crystal, space group, case, method, remark, result, experimental value
titanium niobium oxide TiNbO4, Pca21, under biaxial strain of -2.4% in the (100) plane, PBE, -, lattice constant a 9.690 angstrom; b-axis length 5.200 angstrom; unit cell dimension c 5.490 angstrom; theoretical density 4.917 g cm⁻³; average nearest-neighbor distance 1.937 angstrom; minimum distance from Ti to its nearest neighbors 1.913 angstrom, -
lead ruthenium oxide PbRuO3, Pm-3m, -, HSE06, -, net spin moment 0.40 μB per atom, -
titanium niobium carbide TiNbC2, R-3m, -, PBE, -, N(E) within ~0.2 eV of E_F 0.322 states/eV per atom; average Fermi velocity 6.105 10⁵ m/s, -
A-type neodymium oxide, -, under biaxial strain of +1.5% in the (0001) plane, rigid-ion Morse (force field), -, V/N 15.8 Å^3/atom, unstrained Nd2O3 (P321): volume = 15.35 Å³/atom (diffraction)
indium phosphate, Cmmm, -, MACE-MPA-0 (machine-learned potential), -, Voigt–Reuss–Hill shear modulus 102.4 GPa; polycrystalline Young's modulus (Hill) 261.1 GPa; Poisson's ratio ν_H in the Hill approximation 0.274; aggregate compressional wave velocity V_P 7.643 km/s; v_t (polycrystal) 4.262 km/s; elastic-constant Debye temperature T_D 649.4 K, -
hafnium zirconium tantalum selenide Hf2ZrTaSe8, -, "2D sheet, uniaxial strain ε_yy = +0.5%, y in-plane and ⊥ shortest lattice vector", PBEsol, -, work function 5.06 eV, -
CaZn5 intermetallic, P6/mmm, -, SevenNet-l3i5 (machine-learned potential), -, formation energy from the elements -0.24 eV atom⁻¹, "formation enthalpy = -33 kcal/mol (hexagonal, 298 K)"
beta-H2CoO2, -, under biaxial strain of -1.6% in the (0001) plane, r²SCAN+rVV10, -, theoretical bandgap energy 0.00 eV, -
Al2CoCu intermetallic, P4/mmm, -, PET-OMat-S (machine-learned potential), -, V/N 12.4 Å^3/atom, -
ordered W0.5Mo0.5SeTe, P-6m2, under biaxial strain of +2.4% in the (0001) plane, LDA, without LO-TO splitting, top zone-centre optical mode 328 cm^-1, -
MgB2H8, P42nm, -, HSE06@PBE, -, theoretical bandgap energy 6.63 eV, -
GeSc2Se2Te2, Imm2, -, PET-OMAD-S (machine-learned potential), -, V/N 25.4 Å^3/atom, -
Au9HgSn2 intermetallic, C2, under biaxial strain of +2% in the (001) plane, r2SCAN, -, longest Sn bond length in the first coordination shell 3.314 angstrom; lattice strain Δd/d_0 of the (001) planes -2.488 %, -
KGdCo2O6, P4/mmm, -, MACE-MPA-0 (machine-learned potential), -, softest optical mode frequency at q = 0 (negative if unstable) -60.30 cm^-1, -
ordered LiTa0.5Nb0.5O3, R3, -1.5% [11-20] uniaxial strain, PBEsol, -, lattice constant a 5.130 angstrom; unit cell dimension c 13.85 angstrom; theoretical density 6.112 g cm⁻³; average nearest-neighbor distance 1.922 angstrom; minimum distance from O to its nearest neighbors 1.888 angstrom; longest O bond length in the first coordination shell 2.283 angstrom, -
ordered Sn0.5Ge0.5Se, Pmc21, under biaxial strain of -0.75% in the (001) plane, rev-vdW-DF2, -, longest Se bond length in the first coordination shell 2.849 angstrom; lattice strain Δd/d_0 of the (001) planes 0.292 %, -
Gd5NiBi3 intermetallic, P63/mcm, -, PBE+U, -, highest spin moment of any atom 7.170 μ_B, -
Mg3Zn5S7Se, P3m1, -1% biaxial strain in the (11-20) plane, PET-OMat-S (machine-learned potential), -, V/N 21.5 Å^3/atom, -
rubidium thorium fluoride Rb2ThF6, P-62m, -, PBEsol, -, V/N 17.1 Å^3/atom, volume = 17.29 Å³/atom (diffraction)
hcp gold, -, -, r2SCAN, without LO-TO splitting, top zone-centre optical mode 134 cm^-1, -
silicon, -, -, Tersoff (force field), -, V/N 20.0 Å^3/atom, volume = 20.02 Å³/atom (diffraction)
calcium bismuth tantalum oxide Ca2BiTaO6, Pmm2, -, revPBE, without LO-TO splitting, top zone-centre optical mode 801 cm^-1, -
Zr3P2S3, P-62m, -1% [0001] uniaxial strain, PET-OMAD-S (machine-learned potential), -, strain energy 0.821 meV/atom; uniaxial normal stress (compression negative) -1.352 GPa, -
thallium pyrovanadate, P-3m1, -1% [1-100] uniaxial strain, PW91, -, direction-averaged hole mass m_h (harmonic mean) 0.710 m0, -